Calculated properties

PBE predicts that YGa3N4 (C2/m) has a cell volume per atom of 11 Å³/atom.
PBE predicts that WTiCAl (R3m) has a cell volume per atom of 14 Å³/atom.
PET-OMat-S (machine-learned potential) gives Ga2Al2Sb3P (P3m1) a cell volume per atom of 28 Å³/atom.
PBE+U gives LiCrGeO4 (Pnma) a cell volume per atom of 11 Å³/atom.
PBE predicts that GaAl2As3 (Cmcm) (P = 2 GPa) has a cell volume per atom of 22 Å³/atom.
PET-OMat-S (machine-learned potential) gives In2GaN2As (P3m1) a cell volume per atom of 18 Å³/atom.
PBEsol gives Heusler MnNi2Al (uniaxial strain ∥ [001]: -1.5%) a cell volume per atom of 12 Å³/atom.
PBEsol gives TlGaPAs (I-4m2) a cell volume per atom of 25 Å³/atom.
PBEsol predicts that Ti3C2Al (P6_3/mmc) has a cell volume per atom of 12 Å³/atom.
PBE+D3(BJ) gives BiSbSeTe2 (R3m) a cell volume per atom of 31 Å³/atom.
rev-vdW-DF2 gives ordered In0.75Ga0.25As (R3m) (uniaxial strain ∥ [0001]: +3.6%) a cell volume per atom of 29 Å³/atom.
PBE predicts that antifluorite K2Te (+1% (110) biaxial strain) has a cell volume per atom of 47 Å³/atom. As measured, unstrained K2Te (Fm-3m) has a volume of 46.50 Å³/atom (diffraction).
PET-OMat-S (machine-learned potential) predicts that ordered Hf0.5Ti0.5S2 (Pc) has a cell volume per atom of 19 Å³/atom.
PBEsol gives L12 FePd3 (Pm-3m) (+2.4% biaxial strain in the (110) plane) a cell volume per atom of 14 Å³/atom.
PBEsol predicts that LiInO2 (R-3m) (uniaxial strain ∥ [0001]: -1.5%) has a cell volume per atom of 11 Å³/atom.
PET-OMAD-S (machine-learned potential) gives GeSiO4 (Cmmm) a cell volume per atom of 9 Å³/atom.